DFT results

At the DFT-r2SCAN level, monoclinic Na3Cr4O8 (C2/m) shows a volume per atom of 11 A^3/atom.

At the r²SCAN+rVV10 level, kagome metal KV3Sb5 shows a volume per atom of 26 A^3/atom.

At the r²SCAN+U level, cubic HeFeF3 (Pm-3m) shows a net magnetization of 0.0 μB/atom.

According to DFT-r2SCAN, tetragonal Y2Ti2O5Se2 (I4/mmm) has a theoretical density of 4.89 g/cm3, a formation energy with respect to competing phases of -7 meV/atom and an E_coh of 6.45 eV/atom.

At the DFT-PBE level, tetragonal FeGe2 (I4/mcm) shows a formation energy from the elements of -0.1 eV/atom.

According to DFT-PBE, orthorhombic Ho2ReOsB4 (Pmn2_1) has a volume per atom of 12 A^3/atom.

According to r²SCAN+rVV10, In(OH)2F·H2O (Pc) has a computed band gap of 4.1 eV.

According to r²SCAN+rVV10, tetragonal BaI2 (P4/nmm) has a formation energy from the elements of -2.0 eV/atom. Experiment gives BaI2 (PbCl2 type, Pnma) a formation enthalpy of -144 kcal/mol (298 K).

According to r²SCAN+rVV10, Li2Mn3Te4 (I-42m) has a theoretical density of 4.46 g/cm3 and an E_coh of 3.37 eV/atom.

According to DFT-r2SCAN, tolbachite (CuCl2) (C2/m) has a maximum local magnetic moment of 0.57 Bohr magnetons, a saturation magnetization of 0.00 T and an E(lowest non-FM order) − E(FM) of -10.7 meV per magnetic atom. When it is measured, the ordered moment is 0.5 μB (monoclinic layered, for Cu, 2 K, neutron powder diffraction).

According to DFT-r2SCAN, cubic NaCr2H6 (Fm-3m) has a maximum local magnetic moment of 2.48 Bohr magnetons, a saturation magnetization of 0.00 T, an absolute DOS spin polarization at EF of 0.0 % and an E(lowest non-FM order) − E(FM) of -7.9 meV per magnetic atom.

According to DFT-r2SCAN, orthorhombic URuB (Pnma) has a formation energy from the elements of -0.3 eV/atom.

At the DFT-r2SCAN level, hexagonal CsPd3Tl5 (P6/mmm) shows a net magnetization of 0.0 μB/atom.

At the DFT-r2SCAN level, rhombohedral NaFeO3 (R-3) shows a maximum local magnetic moment of 2.31 Bohr magnetons, a saturation magnetization of 0.00 T and an E(lowest non-FM order) − E(FM) of -100.8 meV per magnetic atom.

At the r²SCAN+rVV10 level, cubic Li3La3Bi4 (I-43d) shows a formation energy from the elements of -0.9 eV/atom.

According to DFT-r2SCAN, tetragonal YMg2Rh3 (P4/mmm) has a formation energy from the elements of -0.6 eV/atom.

According to a learned potential, which relaxed it where DFT didn't, tetragonal BaIn2Te4 (I-4) has an average atomic volume at the MLIP-relaxed geometry of 37.29 A^3/atom, a formation energy ΔEf predicted by a machine-learned interatomic potential (MLIP) for its own relaxed structure of -0.883 eV/atom and a MLIP hull distance at the MLIP-optimized geometry of 63 meV/atom.

According to DFT-r2SCAN, monoclinic AgV2S4 (C2/m) has a volume per atom of 18 A^3/atom.

According to DFT-r2SCAN, orthorhombic ScMoRe (Imma) has a volume per atom of 18 A^3/atom.

According to DFT-r2SCAN, tetragonal GdBiThO2 (I4mm) has a volume per atom of 21 A^3/atom.

At the r²SCAN+rVV10 level, La3HfBi5 (P63/mcm) shows a volume per atom of 30 A^3/atom. In the lab, it shows a volume of 29.77 Å³/atom (293 K, diffraction).

According to PBEsol, harmonic, monoclinic RbBeAs (C2/m) has a lowest Γ-point optical phonon frequency (PBEsol, negative if imaginary) of 46 cm-1, a highest Γ-point phonon frequency without LO-TO splitting (PBEsol) of 640 cm-1, a lowest phonon frequency at cell-doubling q-points (PBEsol, negative if imaginary) of 22 cm-1, a most negative phonon frequency (PBEsol, 0 if no imaginary modes) of 0 cm-1, a highest phonon frequency calculated with PBEsol of 660 cm-1 and a PBEsol mean phonon frequency ⟨ω⟩ of 219 cm-1.

According to r²SCAN+rVV10, CsAg5Te3 (P42/mnm) has a shear modulus of elasticity of 14 GPa and an elastic modulus (E) of 36 GPa.

At the DFT-HSE06 level, LiAuCl2 (P42/mcm) shows a computed band gap of 3.4 eV.